Simulation summary

When a 2D sheet of SnZnSSe (on the lattice of SnCdSSe) is calculated with HSE, the theoretical VBM–CBM gap is 1.05 eV.

When orthorhombic WCrSi4 in #65 is calculated with LDA, the longest Si bond length in the first coordination shell is 2.589 Å.

When monoclinic Cs2Ni2Cl3I3 in #8 is calculated with GGA-PBE, the average volume per atom is 35.0 A^3/atom.

We ran HSE06@PBE on orthorhombic ordered Ge1.5Si1.5N4 in #44 (+3% biaxial strain in the (001) plane) and found that its theoretical VBM–CBM gap is 3.15 eV.

When a 2D sheet of moly disulfide (MoS2) (-2% uniaxial strain along a shortest lattice vector) is calculated with GGA-PBE, the lowest optical phonon frequency at Γ (imaginary shown as negative) is 276.6 cm⁻¹.

We ran r²SCAN+D3(BJ) on trigonal ordered SnS1.5Se0.5 in #156 and found that its heat of formation is -0.55 eV per atom.

When cubic double perovskite caesium silver indium bromide is calculated with PBEsol+D3(BJ), the average volume per atom is 31.2 A^3/atom.

When orthorhombic manganese disulphide (MnS2) in #58 is calculated with r²SCAN (remark: not the ground state; doubtful: it includes the strain energy of another functional's geometry), the ΔE relative to the pyrite structure is -46.14 meV/atom.

We ran rev-vdW-DF2 on MnTiO2Br2 in Pmm2 and found that its a-axis length is 3.443 Å, its b lattice parameter is 3.786 Å, its lattice parameter c is 8.586 Å, its volumetric mass density is 4.372 g/cm³, its avg. NN distance rNN is 2.175 Å and its minimum distance from O to its nearest neighbors is 1.919 Å.

When trigonal ZrTe2O8 in #164 is calculated with GGA-PBE, the theoretical VBM–CBM gap is 2.75 eV.

When tetragonal MoCoSi4 in #123 is calculated with GGA-PBE, the heat of formation is -0.28 eV per atom.

When tetragonal PdNi3Al4 in #123 is calculated with rVV10, the theoretical VBM–CBM gap is 0.00 eV.

When marcasite-type FeP2 in Pnnm is calculated with WC (remark: doubtful), the hole effective mass (harmonic mean over directions) is 3.190 mₑ.

When monoclinic Tl3AsSe2S in #8 (+2.25% biaxial strain in the (001) plane) is calculated with RPBE, the hole effective mass (harmonic mean over directions) is 0.708 mₑ, the energy difference ΔE with respect to the unstrained lattice is 0.640 meV/atom and the average in-plane normal stress (+ tensile, − compressive) is 0.062 GPa.

In experiments on HfO2 (phase not stated), the band gap is 5.9 eV. We ran HSE06@PBE on orthorhombic hafnium(IV) oxide (HfO2) in #60 and found that its theoretical VBM–CBM gap is 6.61 eV.

When hexagonal cesium calcium tribromide (CsCaBr3) in #194 is calculated with r²SCAN, the electron effective mass is 0.71 mₑ.

We ran r²SCAN on trigonal KAgBr2 in #164 and found that its theoretical lowest direct band-gap energy E_dir is 2.926 eV.

When orthorhombic CsKFe4As4 in #65 (-1.5% uniaxial strain along [100]) is calculated with GGA-PBE, the electronic DOS in a window of about ±0.2 eV centered on the Fermi energy is 0.791 states/eV per atom, the spin polarization ratio near the Fermi energy is -63.57 %, the largest atomic spin magnetic moment is 0.960 Bohr magnetons, the energy difference ΔE with respect to the unstrained lattice is 1.224 meV/atom and the uniaxial stress σ (positive in tension) is -1.174 GPa.

When orthorhombic Pb2Zr2N3F3 in #47 is calculated with GGA-PBE, the average volume per atom is 15.4 A^3/atom.

We ran LDA on rhombohedral InGa2AlSe6 in #146 and found that its volumetric mass density is 5.821 g/cm³, its avg. NN distance rNN is 2.521 Å, its a-axis length is 6.516 Å, its lattice parameter c is 17.57 Å and its average distance from the Se site to its first coordination shell is 2.581 Å.

When tetragonal ZrTaPtZn in #99 is calculated with GGA-PBEsol, the electronic DOS in a window of about ±0.2 eV centered on the Fermi energy is 0.919 states/eV per atom and the mean magnitude of the group velocity on the Fermi surface is 3.791 10⁵ m/s.

In the lab, Ti3Ga (P63/mmc) shows a volume of 16.54 Å³/atom (diffraction). When Ti3Ga in P4/mmm is calculated with r²SCAN, the average volume per atom is 16.5 A^3/atom.

When hexagonal WNb2ReS8 in #187 is calculated with PBE+D3(BJ), the electronic DOS in a window of about ±0.4 eV centered on the Fermi energy is 0.522 states/eV per atom.

We ran GGA-PBE on AuCu2Sn in Ama2 (remark: doubtful: it includes the strain energy of another functional's geometry) and found that its heat of formation is 0.01 eV per atom.

When rhombohedral Cd3Hg4S4Se3 in #160 is calculated with Stillinger-Weber (force field), the elastic stiffness coefficient c44 is 24.60 GPa.

When monoclinic WRu3O8 in #10 (+4.5% biaxial strain in the (001) plane, other dimensions held) is calculated with r²SCAN, the energy difference ΔE with respect to the unstrained lattice is 71.66 meV/atom and the average in-plane normal stress (+ tensile, − compressive) is 21.74 GPa.

When monoclinic ordered In0.75Al0.25P in #8 is calculated with rVV10, the electron effective mass is 0.07 mₑ.

Experiment gives Fe0.5Ni0.5 (alloy, Fm-3m) at ambient pressure a saturation moment per atom of 1.56 μB (single crystal, 300 K, disordered, volume magnetization). When tetrataenite (NiFe) (at 5 GPa) is calculated with PW91, the net magnetic moment μ is 1.64 μB per atom.

When monoclinic IrCoNi2Si4 in #6 is calculated with GGA-PBE, the electronic DOS in a window of about ±0.2 eV centered on the Fermi energy is 0.354 states/eV per atom.

We ran GGA-PBEsol on tetragonal LaYAl2O6 in #121 (+0.8% biaxial strain in the (001) plane) and found that its average volume per atom is 10.5 A^3/atom.

When trigonal CaSnMoO6 in #149 is calculated with r²SCAN (remark: doubtful), the hole effective mass (harmonic mean over directions) is 4.088 mₑ.

We ran GGA-PBE on InGaTe2 in I222 (+2% uniaxial strain along [100], other dimensions held) and found that its theoretical VBM–CBM gap is 0.00 eV.